formula; symmetry; system; functional; remark; result; experiment
barium lead fluoride (BaPbF6); R-3m, no. 166; neutral F self-interstitial (F_{i}), under +1.6% of biaxial strain in the (0001) plane, 24-atom cell; DFT (PBEsol); -; "computed widest gap near the Fermi level 4.245 eV; computed gap between filled and empty levels 0.362 eV"; -
ordered Sn0.25Si0.25Ge0.5; R3m, no. 160; neutral Sn-site vacancy (V_{Sn}), 28-atom cell; r2SCAN meta-GGA; -; density of states within about 0.4 eV of the Fermi level 0.232 states/eV per atom; -
ordered GaAs0.75P0.25; P-43m, no. 215; -; MS2; -; "computed widest gap near the Fermi level 1.247 eV; computed gap between filled and empty levels 1.247 eV"; GaAs0.75P0.25 (alloy, F-43m): band gap = 1.72 eV (film, photoluminescence)
fcc Co; -; (1 1 0)-oriented surface, 7.5 Å film; MEAM (force field); -; surface energy 2.08 J/m²; Co (Fm-3m): mean surface energy = 2.282 J/m² (high temperature, near melting point)
Li4TiO4; Cmcm; neutral O interstitial, 36-atom cell, from the pure elements; vdW-DF-cx; doubtful: it includes the strain energy of another functional's geometry; defect formation energy 0.73 eV; -
tin lead oxide (Sn3PbO4); I4mm, no. 107; -; DFT-LDA; -; volume 17.0 Å³ per atom; -
Pb3S2Se; I4/mmm; (110) surface, 9.0 Å film; MACE-MPA-0 (machine-learned potential); -; surface energy 0.23 J/m²; -
Mo3SeS5; -; 2D slab; HSE06 hybrid DFT; doubtful; electron affinity 3.77 eV; -
In2Ga3AlAs3P3; Cm, no. 8; -; MACE-MPA-0 (machine-learned potential); -; volume 24.0 Å³ per atom; -
YCu2 intermetallic; Imma, no. 74; -; DFT (PBEsol); -; volume 17.1 Å³ per atom; volume = 18.07 Å³/atom (diffraction)
Pb6S5Se; C2/m, no. 12; (1 0 0)-oriented surface, 19.2 Å film; RPBE; -; ionization potential 4.23 eV; -
strontium cobalt oxide (SrCoO2); P3_121, no. 152; -; DFT (PBE); -; computed band gap 0.00 eV; -